How well do first-principles methods describe MnSn2 (I4/mcm)?

Lattice constant a: calculated: vdW-DF3-opt2 6.58 Å; MS2 6.68 Å; BEEF-vdW 6.76 Å; BLYP 6.88 Å; DFT-HSE06 6.952 Å; DFT-PBEsol 6.505 Å; vdW-DF-cx 6.529 Å; HSEsol 6.864 Å; r2SCAN+rVV10 6.689 Å; PBE0 6.947 Å; DFT (LDA) 6.409 Å; AM05 6.491 Å; RPBE 6.778 Å; DFT-PBE 6.644 Å | measured: 6.66 Å (CuAl2 type, X-ray diffraction)
Volume: calculated: MACE-MPA-0 (machine-learned potential) 20.22 Å³/atom; DFT-PBE 19.91 Å³/atom; DFT (LDA) 18.05 Å³/atom; SCAN 20.79 Å³/atom; revPBE+D3 18.84 Å³/atom; r2SCAN0 22.31 Å³/atom; r2SCAN+rVV10 20.64 Å³/atom; vdW-DF3-opt2 19.42 Å³/atom; PBE0 22.26 Å³/atom; DFT-HSE06 22.66 Å³/atom; optB88-vdW 20.16 Å³/atom; HSE06+D3 20.64 Å³/atom; CHGNet 0.3.0 (machine-learned potential) 19.83 Å³/atom; DFT-r2SCAN 21.07 Å³/atom | measured: 19.94 Å³/atom (157 K, diffraction); 20.13 Å³/atom (diffraction)
Formation energy: calculated: vdW-DF-cx -0.023 eV/atom; PBE0 0.038 eV/atom; B3LYP 0.162 eV/atom; MS2 -0.054 eV/atom; DFT-r2SCAN 0.015 eV/atom; DFT-PBE 0.029 eV/atom; HSEsol -0.009 eV/atom; PET-OMat-S (machine-learned potential) -0.037 eV/atom; r2SCAN+rVV10 -0.035 eV/atom; DFT (LDA) 0.043 eV/atom; DFT-PBEsol -0.051 eV/atom; RPBE 0.03 eV/atom; DFT-HSE06 0.029 eV/atom; rVV10 0.076 eV/atom | measured: -27.4 kJ/mol, or -0.0947 eV/atom (formation enthalpy, tetragonal, 298 K)
Lattice constant c: calculated: DFT-r2SCAN 5.605 Å; BEEF-vdW 5.551 Å; DFT-PBEsol 5.318 Å; DFT (LDA) 5.274 Å; r2SCAN0 5.531 Å; vdW-DF-cx 5.336 Å; HSEsol 5.47 Å; DFT-PBE 5.413 Å; r2SCAN+rVV10 5.535 Å; SCAN 5.536 Å; DFT-HSE06 5.541 Å; PBE0 5.533 Å; optB88-vdW 5.441 Å; AM05 5.312 Å | measured: 5.436 Å (CuAl2 (C16) type, X-ray diffraction); 5.445 Å (CuAl2 (C16) type, X-ray diffraction); 5.44 Å (CuAl2 type, X-ray diffraction)